| compound | symmetry | case | experimental value | functional | remark | result |
|---|---|---|---|---|---|---|
| RuNiGe2 | P2_1 | (100)-oriented surface, 14.3 Å slab | - | DFT (PBEsol) | - | work function 4.51 eV |
| LaTiSi2 | Pmn2_1 | - | - | DFT (LDA) | - | density of states within about 0.2 eV of the Fermi level 0.684 states/eV per atom |
| VPtNi | Imm2 | (110)-oriented surface, 6.5 Å slab | - | DFT (PBE) | - | surface energy 1.97 J/m2 |
| Ta2S5 | C2/m | nanosheet, thickness of 2 layers | - | DFT (LDA) | - | ionization potential 6.07 eV |
| ordered W0.5Mo0.5 | P2_1/m | (001)-oriented surface, 5.2 Å slab | - | AM05 | - | density of states within about 0.2 eV of the Fermi level 1.055 states/eV per atom |
| Ga3Al3AsSb5 | P1 | As_Sb (q = 0) center (site 3 of 5), supercell of 24 atoms | - | r2SCAN+D3(BJ)-ATM | - | calculated widest gap near the Fermi level 0.303 eV; calculated gap between filled and empty levels 0.303 eV |
| Sn2ZrPtS4Se4 | - | V_Sn (q = 0) center in a sheet, supercell of 36 atoms | - | hybrid DFT (HSE06) | - | electron affinity 5.14 eV |
| CoAg | P-6m2 | (11-20) surface, 8.1 Å film | - | DFT (PBE) | - | magnetic moment 0.90 μB/atom |
| C (carbon) | R-3m | nanosheet, 1 monolayer | C (monolayer graphene, P63/mmc): work function = 4.52 eV (monolayer, scanning Kelvin probe force microscopy) | revTPSS | - | work function 4.16 eV |
| Ti4AlSi3 | I4/mmm | As_Si center (next to 4 Si and 8 Ti), doped with 16.7% arsenic | - | DFT (r2SCAN) | - | lattice constant a 5.532 Å; lattice constant c 7.752 Å; mean distance from the doped site to its 12 nearest neighbours 2.775 Å; change in volume per atom 1.475 % |
| corundum-type diindium trioxide | R-3c | (0001)-oriented surface, 9.8 Å slab | bulk In2O3 (cubic, Ia-3): band gap = 2.8 eV | DFT (LDA) | - | calculated smallest direct gap 1.230 eV |
| ordered PdSe1.5S0.5 | P2_1 | - | - | SCAN | doubtful | density of states within about 0.4 eV of the Fermi level 0.233 states/eV per atom |